Simulation summary

| crystal | symmetry | system | theory | remark | result | experiment |
|---|---|---|---|---|---|---|
| half-Heusler ScPdSb | - | - | HSE06 | - | calculated VBM–CBM gap 0.50 eV | band gap 0.23 eV |
| (010) ordered NiGe0.5Si0.5 surface | Pmc21 | 5.7 Å thin film | LDA | - | E_vac − E_F 4.48 eV | - |
| (010) ordered Hf0.5Zr0.5O2 surface | Pc | 5.0 Å thin film | PBEsol | - | electron affinity (EA) 3.85 eV | - |
| ordered Mg0.75Zn0.25O | Pm-3m | N dopant on an O site (NO) (next to 4 Mg and 2 Zn), dopant: N, 12.5% | LAK | doubtful: the moment doesn't fit the electron count, so bands are partly filled on this k-mesh | total magnetic moment per cell 0.824 μ_B; maximum spin magnetic moment on a single atom 0.347 μ_B | - |
| (110) ordered Zr0.5Ti0.5Si2 surface | F222 | 4.2 Å thin film | r2SCAN | - | E_vac − E_F 3.59 eV | - |
| GeIn2Te4 | R3m | two-dimensional structure, 2 ML | LDA | - | density of states within about 0.2 eV of the Fermi energy 0.254 states/eV per atom | - |
| Sn3S4Se2 | C2/m | two-dimensional structure, 1-layer slab | vdW-DF-C09 | - | formation energy per atom -0.42 eV per atom | - |
| InSbSeTe2 | R3m | two-dimensional structure, 1-layer slab | HSE03 | - | calculated VBM–CBM gap 0.91 eV | - |
| ordered Sc0.4In0.2Al0.4N | Cm | - | r2SCAN | - | calculated maximum bandgap in the neighbourhood of the Fermi energy 2.084 eV; calculated E_gap (HOMO-LUMO) 2.084 eV | - |
| TiSi2-type TiGe2 | - | - | PBE | - | density of states within about 0.2 eV of the Fermi energy 0.356 states/eV per atom | - |
| Al7P3As4 | C2 | - | PBE | - | a-axis length 12.59 angstrom; b-axis length 5.634 angstrom; c 8.907 angstrom | - |
| ordered In0.5Al0.25Ga0.25P0.5As0.5 | Fmm2 | - | PBEsol | - | formation energy per atom -0.30 eV per atom | - |